First-principles data

DFT (r2SCAN) run on La₂CoAg₃Si₄ in C222 (remark: not the ground state) finished: volume = 18.9 Å³/atom
DFT (r2SCAN) run on Sn7Ge in Cm finished: volume = 33.7 Å³/atom
HSE12s run on AgCuAl₂ in P6₃mc finished: volume = 15.7 Å³/atom
DFT (PBEsol) run on HfCoZn in Cmcm finished: volume = 14.6 Å³/atom
hybrid DFT (HSE06) run on Au₂ZnSiS₂Te₂ in C2 finished: volume = 26.9 Å³/atom
DFT-LDA run on strontium disilicide in P4₃32 finished: volume = 22.1 Å³/atom; vs experiment: volume = 23.26 Å³/atom (diffraction)
PET-OMAD-S (machine-learned potential) run on CaPbTi₂O₆ in Amm2 finished: volume = 12.4 Å³/atom
DFT (r2SCAN) run on C16 Zr₂Ni in I4/mcm, +1.5% uniaxial strain along [110] finished: volume = 18.3 Å³/atom; vs experiment: unstrained Zr2Ni (I4/mcm): volume = 18.47 Å³/atom (diffraction)
DFT-LDA run on ZrRu2Ge in P4/mmm finished: volume = 14.7 Å³/atom
DFT-LDA run on MgHg₅Se₄Te₂ in P3m1, -1% biaxial strain in the (0001) plane finished: volume = 29.3 Å³/atom
DFT (r2SCAN) run on V2Ta3 in R-3m finished: volume = 16.2 Å³/atom
DFT (r2SCAN) run on DyRh₂PtB in P4/mmm finished: volume = 15.0 Å³/atom
DFT (r2SCAN) run on Cd5Cu in P4/mmm finished: volume = 19.6 Å³/atom
LAK run on Mg2Si in Fm-3m finished: volume = 21.0 Å³/atom; vs experiment: volume = 21.22 Å³/atom (diffraction)
SevenNet-0+D3(BJ) (machine-learned potential) run on BaTiP₂O₈ in P3̄m1 finished: volume = 14.2 Å³/atom
DFT (r2SCAN) run on RuPt₂AuAl₂ in P4̄m2 finished: volume = 17.5 Å³/atom
DFT (r2SCAN) run on GaBNP in Pmc2₁ finished: volume = 11.8 Å³/atom
DFT (r2SCAN) run on beryllium telluride in F4̄3m finished: volume = 22.7 Å³/atom
rVV10 run on B2BrI5 in Pm, at 6 GPa finished: volume = 27.9 Å³/atom
N12 run on rock-salt tin telluride, +1% biaxial strain in the (111) plane finished: volume = 31.8 Å³/atom; vs experiment: unstrained SnTe (Fm-3m): volume = 31.55 Å³/atom (diffraction)
HSE12 run on Pd₂CuSn₄ in R3̄m, -1.6% biaxial strain in the (10-10) plane finished: volume = 20.4 Å³/atom
hybrid DFT (HSE06) run on Co₂FePd₅ in I4/mmm finished: volume = 14.4 Å³/atom
rSCAN run on HfIrCu₂ in P4/mmm finished: volume = 14.5 Å³/atom
DFT (PBEsol) run on Au₂ZnGeS₃Te in Cm finished: volume = 22.4 Å³/atom